Computed values

ScVO4 in Cmcm / PBEsol, at 300 K with vibrations / atomic volume at 300 K with phonon contributions (PBEsol): 13.03 A^3/atom; vs observed: ScVO4 (I41/amd): volume 11.79 Å³/atom (296 K, diffraction)
cubic rubidium cobalt trichloride in #221 / r2SCAN+rVV10 / computed band-gap energy: 1.5 eV
HfMn6Be6 in C2/m / r2SCAN / mean atomic volume: 11 A^3/atom
orthorhombic V₃Cr₂C₄ in #63 / PBE / mean atomic volume: 9 A^3/atom
Sr2RhOsO6 in I4/m / r2SCAN / net magnetization: 0.3 μ_B/atom
monoclinic BiCdO₃ in #14 / HSE06 / computed band-gap energy: 1.9 eV
monoclinic Cd₂AsCl₂ in #14 / r2SCAN / net magnetization: 0.0 μ_B/atom
monoclinic gallium monoxide in #11 / HSE06 / ρ: 5.82 g cm⁻³